DFT results

[r2SCAN] rhombohedral Sc2VCo3 in R-3m: volume = 13.7 Å³ per atom
[r2SCAN] Tm2MgC in R-3m: volume = 22.4 Å³ per atom
[HSE06] Ca4Ta2O9 in P21/c: volume = 12.8 Å³ per atom
[r2SCAN+rVV10] tetragonal Ga2TeSe2 in I4_1md: volume = 28.3 Å³ per atom; vs experiment: volume = 28.26 Å³/atom (diffraction)
[r2SCAN+rVV10] cubic Ca6InO8 in Fm-3m: volume = 14.3 Å³ per atom
[PBEsol] CoNi2Sn4 in C2/m: volume = 17.4 Å³ per atom
[r2SCAN] hexagonal CsInO2 in P6_3/mmc: volume = 17.0 Å³ per atom
[r2SCAN] monoclinic Na2ZrSe3 in C2/m: volume = 24.0 Å³ per atom; vs experiment: volume = 23.81 Å³/atom (diffraction)
[HSE06] double perovskite barium nickel tungstate: volume = 13.1 Å³ per atom; vs experiment: volume = 13.12 Å³/atom (diffraction)
[r2SCAN] trigonal CaLaAgF6 in P3: volume = 13.7 Å³ per atom
[HSEsol] InAlSb2 in P-4m2: volume = 31.2 Å³ per atom
[r2SCAN] ScTiNi2Sn2 in P-4m2: volume = 18.2 Å³ per atom
[r2SCAN+rVV10] orthorhombic SrPdSnSb in Cmcm: volume = 26.1 Å³ per atom
[HSE06] orthorhombic ordered Mg0.75Cd0.25O in Pmn2_1: volume = 12.8 Å³ per atom
[r2SCAN] Mo3N2 in C2/m: volume = 11.2 Å³ per atom
[r2SCAN+rVV10] tetragonal CaCdSn2As4 in I-4: volume = 29.7 Å³ per atom
[r2SCAN] cubic Au2ZrAl in Fm-3m: volume = 18.0 Å³ per atom
[r2SCAN+rVV10] rhombohedral GaGeSe in R-3m: volume = 24.1 Å³ per atom
[r2SCAN+rVV10] orthorhombic Sc2GaS in Cmcm: volume = 18.5 Å³ per atom
[rev-vdW-DF2] monoclinic Ge2Te3 in C2/m: volume = 34.3 Å³ per atom
[r2SCAN] tetragonal ordered Mg0.5Cd0.5Se in I-42d: volume = 27.5 Å³ per atom
[r2SCAN] orthorhombic NbMoB in Cmcm: volume = 12.9 Å³ per atom
[r2SCAN] tetragonal Mo3Si4 in I4/mmm: volume = 13.7 Å³ per atom
[r2SCAN] tetragonal CaCdGe2As4 in I-4: volume = 26.5 Å³ per atom